First-principles data

compound & space group & case & method & remark & result & observed \\
\hline
tetragonal MgRh$_{4}$Al$_{3}$ & I4/mmm, no. 139 & - & PET-MAD-S 1.6 (machine-learned potential) & - & K$_{0}$ 169 GPa & - \\
rhombohedral RuZrNbN$_{2}$ & R3m, no. 160 & - & PBEsol+DMFT & - & largest long-lived d-shell local moment in the paramagnetic state 0.158 μ_B; largest instantaneous d-shell magnetic moment 1.685 μ_B; quasiparticle mass enhancement 1.124 & - \\
triclinic scandium thiophosphate & P-1, no. 2 & -2.25% biaxial (001) strain at constant perpendicular cell length & HSE06+D3(BJ) & - & calculated lowest direct bandgap 2.853 eV & - \\
Sc4Pt3Zn & P4/mmm & -1.6% biaxial strain in the (001) plane & r2SCAN & - & volume per atom 17.6 Å³/atom & - \\
rhombohedral CdCrF$_{6}$ & R-3, no. 148 & - & PET-OMat-S (machine-learned potential) & - & volume per atom 15.2 Å³/atom & volume = 13.42 Å³/atom (diffraction) \\
monoclinic bismuth selenobromide & P2$_{1}$/m, no. 11 & at the lattice parameters of BiSeI & rev-vdW-DF2 & - & calculated lowest direct bandgap 1.580 eV & BiSeBr (Pnma): smallest direct gap = 1.54 eV (film, room-temperature photoluminescence peak) \\
C4H10Br2CuN10 & P-1 & at 4 GPa & HSE06+D3(BJ) & - & net magnetic moment μ 0.04 μB per atom & - \\
FeRh4ZnSn2 & P4/mmm & - & PBEsol & not the ground state & mass density 10.85 g/cc; ⟨d$_{NN}$⟩ 2.681 Å; lattice parameter along the a axis 4.172 Å; cell parameter along the c axis 6.773 Å; mean Sn-site bond distance (CN = 8) 2.687 Å & - \\
tetragonal HfCrIr$_{6}$ & P4/mmm, no. 123 & - & LDA & - & enthalpy of formation -0.46 eV per atom & - \\
SrPbO3 & Pm-3m & - & HSE06 & without LO-TO splitting & top zone-centre optical mode 638 1/cm & - \\
tetragonal Zr$_{6}$CuAuAl$_{4}$ & I4/mmm, no. 139 & - & r2SCAN+rVV10 & - & enthalpy of formation -0.45 eV per atom & - \\
monoclinic indium disilicate & C2/m, no. 12 & +2% [001] uniaxial strain & PBEsol & without LO-TO splitting & top zone-centre optical mode 1123 1/cm & unstrained In2Si2O7 (C2/m): highest zone-centre phonon = 1175 cm⁻¹ (infrared spectroscopy) \\
tetragonal Ba$_{2}$ZrGeO$_{6}$ & P4/mmm, no. 123 & P4/mmm site ordering, fraction of unlike pairs = 33% & r2SCAN & - & volume per atom 13.5 Å³/atom & - \\
monoclinic Au$_{8}$Ag$_{2}$InGa & C2/m, no. 12 & C2/m configuration & SOGGA11 & - & DOS within ~0.4 eV of E$_{F}$ 0.295 states/eV per atom & - \\
trigonal Sc$_{2}$In$_{3}$AlN$_{6}$ & P3m1, no. 156 & - & N12 & - & volume per atom 11.2 Å³/atom & - \\
orthorhombic SrAu$_{2}$Ga$_{2}$ & Fddd, no. 70 & at the lattice parameters of SrRh$_{2}$Ga$_{2}$ & r2SCAN & - & ⟨d$_{NN}$⟩ 2.612 Å; mean Au-site bond distance (CN = 4) 2.515 Å & - \\
tetragonal Pd$_{8}$Li & I4/mmm, no. 139 & - & PBEsol+SOC & - & DOS within ~0.2 eV of E$_{F}$ 1.347 states/eV per atom & - \\
tetragonal LaNiRuGe$_{2}$ & I-4m2, no. 119 & - & HSE06 & - & enthalpy of formation -0.75 eV per atom & - \\
monoclinic C$_{4}$H$_{7}$BrINTe$_{2}$ & Cc, no. 9 & external pressure of 3 GPa & PBEsol & - & volume per atom 13.3 Å³/atom & - \\
tetragonal BeCaO$_{2}$ & I-42d, no. 122 & - & RPA@r2SCAN & doubtful: it includes the strain energy of another functional's geometry & enthalpy of formation -2.95 eV per atom & - \\
trigonal Ga$_{6}$NP$_{5}$ & P3m1, no. 156 & +1% biaxial strain parallel to (0001) & PET-OMat-S (machine-learned potential) & - & E(ε) − E(0) 2.153 meV/atom; average of the two in-plane principal stresses (tension taken as positive) 1.744 GPa & - \\
tungsten disulfide & - & 2D form, under an in-plane biaxial strain of +1% & r2SCAN & - & lowest optical phonon frequency at Γ (imaginary shown as negative) 291.5 1/cm & - \\
rhombohedral BaSc$_{2}$FeO$_{6}$ & R-3, no. 148 & - & CHGNet 0.3.0 (machine-learned potential) & - & isotropic shear modulus μ (Hill approximation) 37.77 GPa; E$_{VRH}$ 99.18 GPa; C$_{11}$ 194.0 GPa; C$_{12}$ 78.89 GPa; C$_{13}$ 35.93 GPa; C$_{33}$ 133.0 GPa & - \\
monoclinic La$_{4}$AgAuGe$_{4}$ & Cm, no. 8 & - & PBEsol & - & DOS within ~0.2 eV of E$_{F}$ 0.713 states/eV per atom & - \\